Computed values

According to HSEsol+SOC, ordered MgSb1.5As0.5 [No. 5] has a computed minimum vertical band gap of 1.208 eV.
At the TM level, Al3AuMg3Si2 [No. 189] shows a ΔE_f of -0.23 eV/atom.
At the rSCAN level, HgPRb [No. 129] shows a computed band gap E_g of 0.00 eV.
At the rVV10 level, In2Sb [No. 194] shows a mean atomic volume of 29.1 A^3/atom.
At the r²SCAN level, Ag2Br6PbSn [No. 8] shows a ΔE_f of -0.82 eV/atom.
At the LDA level, CuIr2Zn [No. 12] shows a lowest optical-branch frequency at the BZ center (negative for an imaginary mode) of 107.9 cm^-1.
According to PET-OMat-S (machine-learned potential), stannite Cu2HgSiTe4 [I-42m] (+1.6% uniaxial strain along [100]) has a mean atomic volume of 28.8 A^3/atom.
In experiments on AlAs (F-43m), the thermal conductivity is 91 W/(m K) (300 K, handbook value). According to r²SCAN, cubic AlAs has a κ_l,avg (300 K) of 100.4 W/m-K and an orientation-averaged phonon thermal conductivity at 300 K for isotopically pure material of 100.4 W/m-K.
According to LDA, Ba2CuZn [No. 123] (with the lattice vectors of Ba2AuCu) has an electronic density of states near the Fermi level (within about 0.2 eV) of 1.048 states/eV per atom.
At the LDA level, Br7Ca2ISr2 [No. 8] (remark: doubtful: it includes the strain energy of another functional's geometry) shows an enthalpy of mixing ΔH_mix from the P2/m end members SrCaI4 and SrCaBr4 of 2.962 meV/atom.
According to HSE06, CdSnBr4 [C2/m] has a computed band gap E_g of 2.96 eV.
At the r²SCAN level, Hf2Te [No. 139] shows an electronic density of states near the Fermi level (within about 0.2 eV) of 0.638 states/eV per atom, an average band velocity magnitude at E_F of 5.224 10⁵ m/s, a ħω_p (directional average) of 4.848 eV, an intraband plasma frequency ω_p (E ∥ ab) of 4.644 eV, a bare c-axis plasma frequency ω_p,c of 5.232 eV and a bulk resistivity × MFP, directional mean of 12.38 10⁻¹⁶ Ω m².